Computed values

r²SCAN predicts that Zr2FeZn (P4/mmm) has a cell volume per atom of 17.7 A^3/atom. r²SCAN predicts that CaPtH6 (R-3m) has a cell volume per atom of 9.3 A^3/atom. r²SCAN predicts that LaNi9Ge2 (#141) has a cell volume per atom of 12.8 A^3/atom. r2SCAN+U gives CaPu4O12 (#12) a cell volume per atom of 16.2 A^3/atom. r2SCAN+rVV10 predicts that KCaAsS4 (#11) has a cell volume per atom of 25.4 A^3/atom. r²SCAN gives Pd5AuSe8 (#216) a cell volume per atom of 21.4 A^3/atom. r²SCAN gives GdIr2B2 (#70) a cell volume per atom of 14.7 A^3/atom. In the lab, GdIr2B2 (Fddd) shows a volume of 14.56 Å³/atom (diffraction). r²SCAN gives MgV2Pd8 (C2/m) a cell volume per atom of 14.8 A^3/atom. r²SCAN gives U2N2Po (I4/mmm) a cell volume per atom of 20.2 A^3/atom. r²SCAN gives PuRuB4 (#55) a cell volume per atom of 10.3 A^3/atom. r2SCAN+rVV10 predicts that C14H18N4O4S2 (#2) has a cell volume per atom of 10.0 A^3/atom. Measurements on it find a volume of 10.50 Å³/atom (129 K, diffraction). r²SCAN gives EuH2SiO4 (#122) a cell volume per atom of 10.6 A^3/atom.